hybrid DFT (HSE06) run on strontium manganese hafnium nitride (SrMn3HfN5) [Cmcm, no. 63] finished: net magnetic moment = 0.00 μB/atom
DFT (r2SCAN) run on titanium cobalt phosphide (Ti2Co12P7) [P-6, no. 174] finished: net magnetic moment = 0.35 μB/atom
r2SCAN+rVV10 run on LaNbSe4 [C2/c] finished: net magnetic moment = 0.00 μB/atom
r2SCAN+rVV10 run on ZrWSe4 [Pmmn] finished: net magnetic moment = 0.00 μB/atom
DFT (r2SCAN) run on HfZr2C [R3m] finished: net magnetic moment = 0.00 μB/atom
r2SCAN+U run on strontium cobalt oxide (Sr3Co2O6) [Cmce, no. 64] finished: net magnetic moment = 0.00 μB/atom; vs measured: Sr3Co2O6 (R-3c): saturation moment per atom = 0.4091 μB (powder, in a saturating field, SQUID magnetometry)
DFT (r2SCAN) run on PrH3 (praseodymium trihydride) [Imm2, no. 44] (remark: 4f moments left out) finished: net magnetic moment = 0.00 μB/atom
DFT (r2SCAN) run on gallium ruthenium oxide (Ga2RuO6) [P4_2/mnm, no. 136] (remark: the magnetic order is undecided) finished: net magnetic moment = 0.22 μB/atom